According to r2SCAN+rVV10, Mg11CrSi12O36 (No. 44) has a max. atomic spin moment ms of 3.303 Bohr magnetons.
According to MACE-MPA-0 (machine-learned potential), Ni_Pd in La2PdAs2 (No. 194) (1 of 6 replaced) has a substitution energy of 0.57 eV.
According to r2SCAN+rVV10, Ti_W in NbWIr6 (No. 187) (1 of 6 replaced) (remark: doubtful: it includes the strain energy of another functional's geometry) has a substitution energy of -1.80 eV.
According to HISS, beta-PtO2 (Pnnm) has a theoretical band gap of 2.85 eV. In the lab, PtO2 (P-3m1) shows a band gap of 1.8 eV (nanostructure, quoted from Jin et al.).
According to HSE12, ZrV9Mo2Si4 (P1) (far pair) (remark: doubtful: it includes the strain energy of another functional's geometry) has a binding energy Eb of the defect pair (negative for attraction) of -0.564 eV.
According to DFT (r2SCAN), neutral Al_Au (9-fold site) in Sr2Au2Al (No. 12) (cell size N_atoms = 30) has a mean radial shift ⟨Δr⟩ of the defect's first neighbours (negative if inward) of -0.125 Å and a maximum atomic displacement in the host lattice of 0.213 Å.
At the HISS+SOC level, the (11-20) facet of ordered AlAs0.6Sb0.4 (No. 160) (thickness t = 6.2 Å) (remark: doubtful: it includes the strain energy of another functional's geometry) shows a surface energy σ of 0.79 J/m^2.
According to DFT (r2SCAN), Sc_Ti in L12 TiPt3 (No. 221) (1 of 8 replaced) (remark: doubtful) has a substitution energy of -1.27 eV.
At the HSE12s level, neutral Ti_W in Ti2W (No. 164) (cell size N_atoms = 27) shows a density of states within about 0.4 eV of the Fermi energy of 1.087 states/eV per atom.
At the PBEsol+SOC level, the (100) surface of BaMn2Ge2 (I4/mmm) (4.0 Å film) shows a work function Φ of 3.24 eV.
At the MACE-MPA-0 (machine-learned potential) level, Ag substituting for Fe (next to 8 Fe) in Fe3Al (Fm-3m) (1 in 24) shows a substitution energy of 1.87 eV.
According to r2SCAN+D3(BJ), S substituting for P in BaPd2P4 (I4/mmm) (1 in 16) has a substitution energy of 0.41 eV.
At the hybrid DFT (HSE06) level, neutral v_Ga (site 3 of 3) in ZrCu6Ga6 (No. 12) (26-atom supercell, elemental reference states) (remark: doubtful: it includes the strain energy of another functional's geometry) shows a defect formation enthalpy ΔHf of 1.74 eV.
At the hybrid DFT (HSE06) level, Sb_P (site 2 of 4) in ordered In0.25Ga0.75P0.75As0.25 (No. 8) (1 of 12 replaced) (remark: doubtful: it includes the strain energy of another functional's geometry) shows a substitution energy of 0.82 eV.
According to hybrid DFT (HSE06), the (11-20) surface of BaRuPtO6 (P312) (7.9 Å film) has a CBM depth below vacuum of 5.00 eV.
According to HSEsol, Ti4C3O (No. 65) has a density of states within about 0.4 eV of the Fermi energy of 0.245 states/eV per atom.
At the DFT-PBEsol level, the (001) facet of IrSbTe (No. 198) (thickness t = 9.6 Å) shows a surface energy σ of 1.16 J/m^2.
At the MS0 level, Cs3TaS2Se2 (No. 42) shows a ΔHf of -1.33 eV per atom.
According to PET-OMat-S (machine-learned potential), the (11-20) facet of Sc2ZrN2 (No. 166) (thickness t = 9.6 Å) has a surface energy σ of 1.69 J/m^2.
According to hybrid DFT (HSE06), Li_Zn (site 3 of 3) in La2CuZn4Ga3 (No. 21) (1 of 12 replaced) has a substitution energy of 0.51 eV.
At the PET-MAD-S 1.6 (machine-learned potential) level, neutral v_Pd (site 3 of 5) in NbPd14Ag (No. 123) (32-atom supercell, elemental reference states) shows a defect formation enthalpy ΔHf of 1.63 eV.
According to DFT (r2SCAN), Sc_La in LaSb5O12 (No. 166) (1 of 4 replaced) has a theoretical maximum bandgap in the neighbourhood of the Fermi energy of 3.711 eV and a theoretical energy gap between occupied and unoccupied states of 3.711 eV.
At the DFT-PBEsol level, a neutral C interstitial in Ca6NbO8 (I4/mmm) (30-atom cell, from the pure elements) shows a defect formation enthalpy ΔHf of 1.39 eV.
According to DFT (LDA), a sheet of At2Br (No. 5) (2 layers thick) has a cleaving energy of 0.16 J/m^2.
According to SOGGA, the (001) surface of alpha-GaBr2 (Pnna) (5.0 Å film) has a valence band maximum below the vacuum level of 6.54 eV.
At the r2SCAN+D3(BJ) level, neutral Te_In (site 2 of 7) in ordered In0.875Ga0.125Te0.375Se0.625 (No. 156) (cell size N_atoms = 48) shows a net spin magnetisation per cell of 1 Bohr magnetons and a max. atomic spin moment ms of 0.358 Bohr magnetons.
At the SevenNet-0 (machine-learned potential) level, W2RuNi2Si4 (No. 156) (remark: doubtful: it relaxed to a cell whose proportions differ from the given one's by over 8%; without LO-TO splitting) shows a highest-frequency Γ mode without LO–TO splitting of 362 cm⁻¹.
At the r2SCAN+rVV10 level, the (010) facet of Si2CGe (No. 8) (thickness t = 10.0 Å) shows a valence band maximum below the vacuum level of 4.88 eV.
According to hybrid DFT (HSE06), the (001) surface of CoNi2 (C2/c) (12.0 Å film) has a density of states within about 0.2 eV of the Fermi energy of 0.270 states/eV per atom, a spin polarization near the Fermi level of -8.87 % and a max. atomic spin moment ms of 2.124 Bohr magnetons.
According to DFT (r2SCAN), cadmium-site vanadium (site 3 of 3) in ordered Mg0.25Cd0.75Te (No. 6) (1 of 12 replaced) has a length of lattice vector a of 7.519 Å, a lattice parameter b of 4.653 Å, a unit cell dimension c of 7.933 Å, a mean dopant–neighbour distance over the 4 closest atoms of 2.759 Å and a lattice volume change on a per-atom basis of -0.603 %.
According to r2SCAN+D3(BJ), HfZrVSe6 (No. 146) (remark: doubtful: the cells may be in different spin or electronic states, so their differences needn't come from the stated change) has a magnetic moment of 0.12 μ_B/atom.
According to HSE06+D3, a sheet of ZrSnS4 (No. 26) (2 layers thick) has a theoretical minimum vertical band gap of 1.814 eV.